Computed values

PBEsol+SOC run on PrIrGe (space group Pnma), (010) surface, 4.4 Å film finished: magnetic moment per atom = 0.77 μB per atom
MACE-MPA-0 (machine-learned potential) run on LaNi2Al5 (space group Immm), (010) surface, 14.0 Å film finished: surface energy γ = 1.47 J/m2
r2SCAN run on rhombohedral intermetallic BaIr2PdGa4 (space group No. 166), neutral gallium-site vacancy (V(Ga)) (10-fold site), 32-atom cell finished: density of electronic states g(E) within roughly 0.4 eV on either side of the Fermi level = 0.391 states/eV per atom
r2SCAN+SOC run on orthorhombic intermetallic Sr3Pt4Zn4 (space group No. 71), neutral zinc on the platinum site (Zn(Pt)) (3-fold site), 33-atom cell finished: density of electronic states g(E) within roughly 0.4 eV on either side of the Fermi level = 0.360 states/eV per atom
LDA run on Ge2Si2C (space group Cm), (010) surface, 3.6 Å film finished: E_vac − E_CBM = 4.36 eV
WC run on monoclinic indium gallium aluminum oxide InGaAl2O6(001) surface (space group No. 15), 5.2 Å film finished: E_vac − E_CBM = 5.30 eV
PBEsol run on MgCd2ZnSe4 (space group P3m1) finished: hole effective mass (harmonic mean over directions) = 0.275 m0, polycrystalline shear modulus in the Voigt-Reuss-Hill approximation = 16.34 GPa, polycrystalline Young's modulus (Hill) = 44.42 GPa, C11 = 74.07 GPa, C12 = 42.48 GPa
rev-vdW-DF2 run on demicheleite-(Br) (BiSBr) finished: calculated largest gap near EF = 1.861 eV, calculated highest occupied to lowest unoccupied eigenvalue gap = 1.861 eV; vs measured: band gap 1.95 eV (experimental value quoted from Springer Materials)
r2SCAN+SOC run on BaCa4Zn (space group P4/mmm), neutral B interstitial, 24-atom cell finished: density of electronic states g(E) within roughly 0.4 eV on either side of the Fermi level = 1.038 states/eV per atom
PBEsol run on intermetallic CaAuGa, (100) film, about 8 Å thick (on the ordered crystal's own axes) finished: density of electronic states g(E) within roughly 0.2 eV on either side of the Fermi level = 0.685 states/eV per atom
rev-vdW-DF2 run on orthorhombic Mo3 S2 Te6 W1 (space group No. 44), neutral interstitial tungsten (W(i)), 24-atom cell, from the pure elements (remark: doubtful: the cells may differ in a second way, such as a distortion that only some of them made, so their differences needn't come from the stated change) finished: defect formation energy = 4.09 eV
mBEEF run on hexagonal strontium platinum silicide SrPt3Si2 (space group No. 194), platinum-site gold (Au(Pt)) (7-fold site), 1 in 18 (remark: doubtful: it includes the strain energy of another functional's geometry) finished: substitution energy E_sub = 1.07 eV
r2SCAN run on SiGe2N4 (space group P21/m), (010) surface, 6.0 Å film finished: ionization energy = 6.40 eV
DD-RSH-CAM run on tetragonal manganese bismuth sulfide MnBi2S4 (space group No. 141) finished: calculated largest gap near EF = 1.932 eV, calculated highest occupied to lowest unoccupied eigenvalue gap = 1.932 eV, largest local spin magnetic moment μ_spin = 4.470 μB
PBEsol run on orthorhombic intermetallic Pd7Ag5 (space group No. 25), neutral silver-site vacancy (V(Ag)) (next to 6 Ag and 6 Pd), 36-atom cell finished: density of electronic states g(E) within roughly 0.4 eV on either side of the Fermi level = 0.884 states/eV per atom
r2SCAN+D3(BJ) run on InAl3P2As2 (space group Cm), Sb substituting for P (next to 3 Al and 1 In), 1 in 8 finished: substitution energy E_sub = 1.08 eV
r2SCAN run on tetragonal intermetallic BaRhPtIn2 (space group No. 129), neutral rhodium-site vacancy (V(Rh)), 30-atom cell, from the pure elements finished: defect formation energy = 0.69 eV
r2SCAN run on rhombohedral intermetallic AgCu2Al4 (space group No. 166), aluminum-site mercury (Hg(Al)) (next to 12 Al), 1 in 16 finished: substitution energy E_sub = 0.87 eV
r2SCAN+rVV10 run on tetragonal intermetallic Au5Zn4Al (space group No. 123), zinc-site silver (Ag(Zn)) (next to 1 Al, 8 Au and 5 Zn), 1 in 16 finished: substitution energy E_sub = 0.15 eV
r2SCAN+SOC run on monoclinic C3 Hf1 N1 V2 Zr1 (space group No. 10) finished: calculated band gap Eg = 0.00 eV
r2SCAN run on tetragonal intermetallic Pt9InSn2 (space group No. 123), neutral platinum on the tin site (Pt(Sn)), 24-atom cell finished: density of electronic states g(E) within roughly 0.4 eV on either side of the Fermi level = 0.767 states/eV per atom
PBEsol run on monoclinic intermetallic Ta2Re2W3 (space group No. 8) finished: density of electronic states g(E) within roughly 0.4 eV on either side of the Fermi level = 0.520 states/eV per atom, mixing enthalpy with respect to C2/m Ta2W5 and C2/m Ta2Re5 = -44.84 meV atom⁻¹
PBEsol run on cubic palladium tin sulfide PdSnS (space group No. 198) finished: K0 = 112 GPa
PBEsol run on tetragonal intermetallic Sc4Zn (space group No. 139) finished: density of electronic states g(E) within roughly 0.2 eV on either side of the Fermi level = 1.471 states/eV per atom, polycrystalline shear modulus in the Voigt-Reuss-Hill approximation = 33.32 GPa, polycrystalline Young's modulus (Hill) = 84.55 GPa, C11 = 98.80 GPa, C12 = 35.89 GPa, C13 = 48.75 GPa
MS1 run on rhombohedral ordered Sn0.5Ge0.125Si0.375 (space group No. 160), neutral silicon-site vacancy (V(Si)) (next to 3 Si and 1 Sn), 32-atom cell, from the pure elements (remark: doubtful: it includes the strain energy of another functional's geometry) finished: defect formation energy = -0.95 eV
PBEsol run on SnTe (space group P63/mmc), (10-10) surface, 11.2 Å film finished: calculated band gap Eg = 0.00 eV; vs measured: bulk SnTe (rock salt): band gap 0.18 eV (300 K, direct)
rVV10 run on trigonal Cl2 P1 Rh1 (space group No. 156), sheet, 2 layers (remark: doubtful) finished: ionization energy = 7.24 eV
PBEsol run on SnSi5 (space group P3m1), neutral Si-on-Sn antisite (site 2 of 2), 36-atom cell, Sn-rich finished: defect formation energy = -0.78 eV
OFR2 run on SrPd4Ag (space group F-43m), Cd substituting for Ag, 12.5% Cd finished: density of electronic states g(E) within roughly 0.4 eV on either side of the Fermi level = 0.618 states/eV per atom
r2SCAN-L run on hexagonal lead zinc selenide PbZnSe2 (space group No. 186) finished: electron band mass = 0.28 m0
r2SCAN run on tetragonal intermetallic HfIrRhSn (space group No. 119), iridium-site iron (Fe(Ir)), 12.5% Fe (remark: doubtful: the average over energy may be far from the value at the Fermi level itself, and can even change the other way) finished: density of electronic states g(E) within roughly 0.4 eV on either side of the Fermi level = 0.324 states/eV per atom
HISS run on tetragonal intermetallic Pt4Pd4Bi(100) surface (space group No. 139), 8.5 Å film finished: work function φ = 4.90 eV